Simulation summary

| formula | space group | case | functional | remark | result | experiment |
|---|---|---|---|---|---|---|
| SnPb3Se2S2 | Pmm2, orthorhombic | - | DFT (r2SCAN) | doubtful: it includes the strain energy of another functional's geometry | E_f -0.60 eV/atom | - |
| GST124 | R-3m, rhombohedral | bromine substituting for tellurium (Br_Te) (next to 3 Sb and 3 Te), 1 in 16 | DFT (PBEsol) | - | unit cell dimension a 4.245 Å; c lattice constant 38.87 Å; average distance from the dopant site to its 6 nearest neighbors 3.265 Å; relative change in volume per atom 0.108 % | - |
| MgAg2(001) surface | Cmcm, orthorhombic | 7.1 Å film | PET-OMAD-S (machine-learned potential) | - | surface energy per unit area 0.89 J/m^2 | - |
| cubic BAs | F-43m | neutral As vacancy, 32-atom cell | DFT (PBE) | - | total spin magnetic moment of the cell 1 μB; max. atomic spin moment m_s 0.251 μB | - |
| europium(II) sulfide(110) surface | Fm-3m, cubic | 12.1 Å film | DFT (r2SCAN) | - | density of electronic states g(E) within roughly 0.2 eV on either side of the Fermi level 1.080 states/eV per atom; spin polarization near the Fermi level 94.62 %; max. atomic spin moment m_s 6.584 μB | - |
| carbon | R-3m, rhombohedral | 2D sheet, 1 layer | optB88-vdW | - | WF 4.41 eV | C (graphene, P63/mmc): work function 4.5 eV (monolayer, UPS) |
| CdTiBr3Cl3 | - | sheet | AM05 | - | conduction band minimum below the vacuum level 5.49 eV | - |
| Cd4Te3Se | P-43m, cubic | - | DFT (PBE) | - | volume per atom 34.5 A^3/atom | - |
| Zr3Si2(100) surface | P4/mbm, tetragonal | 10.7 Å film | DFT-LDA | - | WF 3.79 eV | - |
| titanium dioxide(B) | C2/m, monoclinic | (100) surface plane, 17.5 Å film | BLYP | - | conduction band minimum below the vacuum level 4.31 eV | TiO2 (phase not stated): electron affinity 4 eV |
| W3Mo2N5 | Cm, monoclinic | neutral tungsten vacancy defect (v_W) (site 3 of 3), 30-atom cell, from the pure elements | DFT (r2SCAN) | - | formation enthalpy -2.32 eV | - |
| InGaAl2P4 | R3m, rhombohedral | - | DFT (PBEsol) | - | volume per atom 21.5 A^3/atom | - |
| wurtzite AlN | P63mc | neutral Al interstitial, under +1% of biaxial strain in the (0001) plane, 36-atom cell | DFT (PBE) | - | max. atomic spin moment m_s 0.484 μB | - |
| TiTaO4 | Cmmm, orthorhombic | - | optB88-vdW | - | density of electronic states g(E) within roughly 0.4 eV on either side of the Fermi level 0.494 states/eV per atom; spin polarization near the Fermi level 40.84 %; max. atomic spin moment m_s 0.447 μB | - |
| 1T-NiTe2 | P-3m1 | (10-10) surface, 16.6 Å film | DFT-LDA | doubtful: it includes the strain energy of another functional's geometry | surface energy per unit area 0.73 J/m^2 | - |
| TaSi3C2Ge2 | Cm, monoclinic | aluminum substituting for silicon (Al_Si) (site 1 of 3), 1 in 9 | DFT (PBEsol) | - | density of electronic states g(E) within roughly 0.4 eV on either side of the Fermi level 0.215 states/eV per atom | - |
| SnGe(110) surface | F-43m, cubic | 8.8 Å film, hydrogen-capped | RPBE | - | conduction band minimum below the vacuum level 3.74 eV | - |
| Sn2SSe3 | - | 2D sheet | DFT (r2SCAN) | doubtful | valence band maximum below the vacuum level 6.49 eV | - |
| MgZn3S3Se(010) surface | Cm, monoclinic | 7.8 Å film | TPSS | - | computed energy band gap 2.92 eV | - |
| indium nitride | - | (10-10)-oriented film, about 12 Å thick | DFT (r2SCAN) | - | conduction band minimum below the vacuum level 4.87 eV | - |
| CSiO4 | C2221, orthorhombic | - | DFT (r2SCAN) | - | computed energy band gap 7.42 eV | - |
| HfZr | - | (11-20) film, about 10 Å thick, with Ga for the outermost Hf | DFT (PBE) | - | density of electronic states g(E) within roughly 0.2 eV on either side of the Fermi level 1.272 states/eV per atom | - |
| MgAl2(100) surface | Cmcm, orthorhombic | 8.3 Å film | DFT (PBE) | - | WF 4.06 eV | - |
| Ba5Si3 | P4/ncc, tetragonal | - | vdW-DF-cx | - | density of electronic states g(E) within roughly 0.4 eV on either side of the Fermi level 0.588 states/eV per atom | - |
| α-potassium hydrogen difluoride | I4/mcm, tetragonal | - | DFT (PBE) | - | computed largest spacing between adjacent energy levels near the Fermi level 6.922 eV; computed occupied-unoccupied gap 6.922 eV | - |
| Zr3Ge3N8 | C2, monoclinic | - | PET-OMat-S+D3(BJ) (machine-learned potential) | - | E_f -0.80 eV/atom | - |
| Co3RuSi8 | Pm-3m, cubic | - | MACE-MPA-0 (machine-learned potential) | - | B_0 176 GPa | - |
| VCr3B3C | Amm2 | - | PET-OMat-S (machine-learned potential) | - | volume per atom 8.3 A^3/atom | - |
| In2AsSb(11-20) surface | P3m1, trigonal | 8.9 Å film | DFT (PBEsol) | - | average distance from each atom to its closest neighbor 2.660 Å; height difference between the highest and lowest nuclei in the film 7.582 Å; closest atom–atom distance 2.596 Å | - |
| LiAg2Ge | - | (110)-oriented film, about 9 Å thick, with Mg for the outermost Ag | DFT (PBE) | - | density of electronic states g(E) within roughly 0.2 eV on either side of the Fermi level 0.218 states/eV per atom | - |
| In5GaSe6 | - | sheet | DFT (PBEsol) | - | mixing energy relative to isostructural GaSe and InSe sheets 2.854 meV per atom | - |
| Mg2ZnIn | Imm2 | - | DFT (PBEsol) | - | density of electronic states g(E) within roughly 0.4 eV on either side of the Fermi level 0.356 states/eV per atom | - |